DFT results

compound	space group	system	lab value	functional	remark	computed band gap [eV]
kesterite Ag2ZnGeS4	I-4, No. 82	-	Ag2ZnGeS4 (phase not stated): band gap = 2.5 eV (powder)	DD-RSH-CAM with spin-orbit coupling	-	2.7
Be15InSi16As32	I-4, No. 82	-	-	r2SCANh	-	0.0
SrMn2P2	I4/mmm, No. 139	-	-	HSE06	-	1.1
RbTaB2O6	Pmn2_1, No. 31	start: r²SCAN	-	GW (G₀W₀@r2SCAN)	-	6.2
Tl2HgSnSe4	I-42m, No. 121	start: r²SCAN	band gap = 1.26 eV	GW (G₀W₀@r2SCAN)	-	1.5
Li60Ta11AsO60	C2/m, No. 12	-	-	r2SCAN	-	4.3
Ba24TiMo7O48	P1, No. 1	-	-	HSE06	-	2.7
tetragonal tungsten trioxide	P4/nmm, No. 129	-	WO3 (P21/c): band gap = 2.6 eV (n-type)	DD-r2SCANH with spin-orbit coupling	-	2.1
W3Al	Pm-3n, No. 223	-	-	r2SCAN	-	0.0
inverse spinel nickel ferrite	P4_122, No. 91	-	-	HSE06	-	2.9
hedenbergite (CaFeSi2O6)	-	-	-	HSE06	-	3.6
Zr(HF)(HNO3)15(XeF2)12(NO3)Xe3F7	Cm, No. 8	-	-	HSE06	-	0.5
ZnTiNb2O8	P2, No. 3	-	-	HSE06	-	4.1
BaP2	P2_1/c, No. 14	-	-	DD-r2SCANH with spin-orbit coupling	-	1.3
LiBiGe3Te5	R3m	-	-	HSE06	-	1.2
RbAgBi2O4	C2/m, No. 12	-	-	HSE06	-	2.9
La3NS3	Pnma, No. 62	-	-	HSE06	-	2.1
HgCd2SeS2	Imm2	-	-	HSE06	-	1.2
cubic calcium fluoride	-	-	band gap = 12.6 eV	PBE0	-	10.1
KPO2NH	R-3, No. 148	-	-	HSE06	-	7.1
KAg2SbS4	I-42m	-	-	HSEsol	-	1.5
Ba2ZnAs2	Ibam, No. 72	-	-	an optimally tuned hybrid with spin-orbit coupling	-	1.2
strontium germanate (SrGeO3)	P2_1/c, No. 14	-	SrGeO3 (cubic perovskite, Pm-3m): band gap = 2.7 eV	HSE06	-	5.2
Ca2MgGe2	C2/m	-	-	HSE06	-	0.0
ordered MgTe0.8S0.2	I-4, No. 82	-	-	r2SCAN+rVV10	-	3.0
BaCaGa4O8	Imm2	-	-	G0W0 with spin-orbit coupling	-	5.8
Sr3SmRhO6	R-3c, No. 167	-	-	DD-r2SCANH	4f levels left out	4.8
Sr2PbO4-type cadmium stannate	-	-	-	DD-RSH-CAM with spin-orbit coupling	-	3.0
olivine-type LiScSiO4	-	-	-	DD-r2SCANH	-	8.4
SrCaU2O8	R-3m, No. 166	-	-	PBE0	-	4.5
lithium indium tungstate (LiInW2O8)	C2/c, No. 15	-	-	DD-r2SCANH with spin-orbit coupling	-	5.5
Hf2Rh3In2	Pn-3m	-	-	r2SCAN	-	0.0